{"formula": "HfSiGe2O8", "sg": "C2/m", "xc": "GGA-PBEsol", "electron band mass [m0]": 0.34}
{"formula": "yttrium iron sulfide (YFe2S3)", "sg": "P-3m1", "xc": "DFT-LDA", "remark": "not the ground state; doubtful: it includes the strain energy of another functional's geometry", "E_f [eV atom⁻¹]": -0.83}
{"formula": "gamma-indium monoselenide", "case": "under 6 GPa", "measured": "InSe (gamma (layered), R3m) at ambient pressure: highest zone-centre phonon 227 cm⁻¹ (Raman)", "xc": "rev-vdW-DF2", "remark": "without LO-TO splitting", "maximum zone-center phonon frequency (no LO-TO splitting) [cm^-1]": 243}
{"formula": "Ca-Mg-Pd compound CaMg2Pd3", "sg": "P4/mmm", "xc": "GGA-PBEsol", "lowest q = 0 optical phonon frequency ν_opt (minus sign if imaginary) [cm^-1]": 78.12}
{"formula": "Ni-Cu-Zn-Al compound NiCuZnAl", "sg": "P4mm", "case": "with the lattice vectors of PdCuZnAl", "xc": "DFT-LDA", "DOS near E_F (about ±0.2 eV) [states/eV per atom]": 0.358, "average Fermi velocity [10⁵ m/s]": 8.026}
{"formula": "LaNbO4", "sg": "I41/a", "case": "-0.8% biaxial strain in the (001) plane", "xc": "r²SCAN+SOC", "energy difference ΔE with respect to the unstrained lattice [meV/atom]": 1.452, "average in-plane stress (tensile positive) [GPa]": -2.072}
{"formula": "LaPd2Ga", "sg": "P63/mmc", "case": "on the lattice of ScPd2Ga", "xc": "DFT-LDA", "DOS near E_F (about ±0.2 eV) [states/eV per atom]": 0.445}
{"formula": "Al2AsSb", "sg": "P3m1", "xc": "r²SCAN+rVV10", "E_f [eV atom⁻¹]": -0.36}